Calculated properties

tetragonal perovskite strontium zirconate
functional: PET-OMat-S (machine-learned potential)
volume: 14 Å³/atom
measured: SrZrO3 (Pnma): volume 13.79 Å³/atom (diffraction)

trigonal Sn2InAu in P-3m1, trigonal
functional: r2SCAN+SOC
volume: 26 Å³/atom

cubic ZnLi3 in Fm-3m, cubic
functional: PBEsol
volume: 16 Å³/atom

Zn2SSe in P-4m2
functional: PBE
volume: 22 Å³/atom